Task: estimate the DFT-HSE06 result for Cr₁₂InLu₇O₄₈ in C2, No. 5.
Answer: theoretical band gap E_g 3.3 eV

Q: What does DFT-r2SCAN give for Sn₂Ga₂Ti₇B₈ in Pmn2₁, No. 31?
A: The crystallographic density D_x is 5.73 g cm⁻³, the E_hull (compound itself excluded from the hull) is 21 meV per atom, the cohesion energy is 5.82 eV atom⁻¹ and the total density of states (TDOS) at E_F is 0.26 per eV per atom.

Q: What does r2SCAN, for its lowest face give for GaSc₆N₆ in P4/nmm, No. 129?
A: The specific surface energy is 0.26 J m-2 and the electron work function is 4.30 eV.

Task: estimate the DFT-r2SCAN result for the TiZnAg₂S₄(110) surface in I4̄, No. 82.
Answer: surface energy 0.5 J m-2

Task: estimate the DFT-r2SCAN result for Ti₂HfO in Cmmm, No. 65.
Answer: average volume per atom 14 Å^3/atom

Task: estimate the DFT-r2SCAN result for the TaTi₂O₂N₃(110) surface in Cmcm, No. 63.
Answer: surface energy 1.0 J m-2

Q: What does DFT-r2SCAN give for the BiSn₂Pt₃Hf₂Lu(001) surface in I4̄m2, No. 119 (remark: may be polar)?
A: The surface energy is 1.4 J m-2.

Task: estimate the DFT-r2SCAN result for a (401) slab of FeSi (iron monosilicide) in C2/m, No. 12.
Answer: surface energy 1.8 J m-2

Q: What does DFT-HSE06 give for CrSn₂O₁₂P₂ in P2₁/c, No. 14?
A: The theoretical direct band gap is 3.62 eV and the theoretical E_g (with SOC) is 3.62 eV.

Task: estimate the DFT-r2SCAN result for the (101) surface of Zn15Hf16RuO48 in P1 (remark: may be polar).
Answer: surface energy 1.6 J m-2

Task: estimate the PET-MAD, on structures that it relaxed and DFT didn't result for the (001) surface of FeB in Pccn (remark: on (001), next to Fe).
Answer: energy barrier for H₂(ads) dissociation from a machine learning force field (MLFF), with structures optimised by the same model 0.35 eV and transition-state energy E_TS for dissociative adsorption of H₂ (ML force field for both relaxation and energies) -0.31 eV

Task: estimate the G₀W₀@r2SCAN (with r2SCAN's spin-orbit coupling added) result for LiGeSiN₃ in Cc, No. 9.
Answer: minimum vertical band gap from one-shot GW with spin-orbit coupling 6.30 eV and theoretical difference between the direct and fundamental band gaps (G0W0+SOC) 0.36 eV

Task: estimate the r2SCAN+U result for Cu₅AgGe₅BO₁₈ in P1, No. 1 (remark: the magnetic order is undecided).
Answer: maximum local moment m_max 0.70 μB, μ_0M_s 0.02 T and energy of the lowest non-ferromagnetic order relative to the ferromagnetic state -18 meV per magnetic atom

Task: estimate the r2SCAN+U result for MnNi₁₆Si₇O₃₂ in P4̄2m, No. 111.
Answer: bulk modulus 220 GPa

Task: estimate the DFT-r2SCAN result for TlLiNaRbF₆ in P2₁, No. 4.
Answer: bulk modulus 34 GPa

Task: estimate the r2SCANh result for Sn₄HgCa₂₃O₃₂ in Cmmm, No. 65.
Answer: theoretical band gap E_g 3.7 eV

Q: What does DFT-r2SCAN give for 2H-niobium disulfide in P6₃/mmc, No. 194?
A: The shear modulus μ is 25 GPa and the elastic modulus (E) is 61 GPa.

Task: estimate the r2SCAN+rVV10 result for a (321) slab of InCl (indium(I) chloride) in Pm3̄m, No. 221 (remark: perhaps lowered by a distortion).
Answer: surface energy 0.2 J m-2

Q: What does DFT-r2SCAN give for NiCoFe₂P₈ in P1, No. 1 (remark: the magnetic order is undecided)?
A: The maximum local moment m_max is 0.78 μB, the μ_0M_s is 0.07 T, the magnitude of the spin polarisation of the Fermi-level density of states is 100 % and the energy of the lowest non-ferromagnetic order relative to the ferromagnetic state is 0.0 meV per magnetic atom.

Task: estimate the DFT-PBEsol result for Ti₄C₃As in P6₃/mmc, No. 194.
Answer: net magnetic moment μ 0.0 μB per atom

Task: estimate the DFT-r2SCAN result for Be₁₃Th in Fm3̄c, No. 226.
Answer: crystallographic density D_x 4.18 g cm⁻³, E_hull (compound itself excluded from the hull) -118 meV per atom, cohesion energy 4.12 eV atom⁻¹ and total density of states (TDOS) at E_F 0.17 per eV per atom
Experiment gives it a density of 4.169 g/cm³ (X-ray density).

Q: What does DFT-r2SCAN give for the Re₂Nb₃Sb₂(001) surface in I4/mmm, No. 139?
A: The surface energy is 0.1 J m-2.

Q: What does DFT-r2SCAN give for NbSc₂MgN₄ in Cmmm, No. 65?
A: The average volume per atom is 11 Å^3/atom.

Task: estimate the DFT-r2SCAN result for IrCo₃ in R3̄m, No. 166.
Answer: average volume per atom 12 Å^3/atom

Task: estimate the DFT-r2SCAN result for Pb₁₂O₁₇ in P2/m, No. 10.
Answer: bulk modulus 49 GPa

Task: estimate the r2SCAN+rVV10 result for the ordered AgGaTe₁.₅Se₀.₅(101) surface in C2, No. 5.
Answer: surface energy 0.4 J m-2

Task: estimate the G0W0 with the Bethe-Salpeter equation (from r2SCAN) result for AlSi₂B₄O₆N₄H in P1̄, No. 2.
Answer: lowest direct exciton energy (G0W0+BSE) 5.70 eV and theoretical exciton binding energy included in the optical gap 1.28 eV

Q: What does DFT-r2SCAN give for PbTa₃HfB₄ in Imm2, No. 44?
A: The crystallographic density D_x is 13.23 g cm⁻³, the E_hull (compound itself excluded from the hull) is 211 meV per atom, the cohesion energy is 7.01 eV atom⁻¹ and the total density of states (TDOS) at E_F is 0.35 per eV per atom.

Task: estimate the r2SCAN+rVV10 result for HgP₂ in P6₃/mmc, No. 194.
Answer: shear modulus μ 19 GPa and elastic modulus (E) 47 GPa

Q: What does DFT-r2SCAN give for Ga₃Pt₃Y₂ in Im3̄m, No. 229?
A: The formation energy per atom is -1.0 eV atom⁻¹.

Task: estimate the DFT-HSE06 result for Ga₁₈La₆Ca₆GeO₆S₃₅ in P1, No. 1.
Answer: average volume per atom 22 Å^3/atom

Task: estimate the DFT-r2SCAN result for AgSbO₃ (silver antimonate) in Pn3̄, No. 201.
Answer: average volume per atom 14 Å^3/atom
As measured, AgSbO3 (Fd-3m) has a volume of 13.44 Å³/atom (298 K, diffraction).